Na4CuMo3O12 (P-1): calculated and measured properties

Volume: calculated: DFT (r2SCAN) 14.13 Å³/atom; r2SCAN+U 14.15 Å³/atom | lab: 14.29 Å³/atom (diffraction)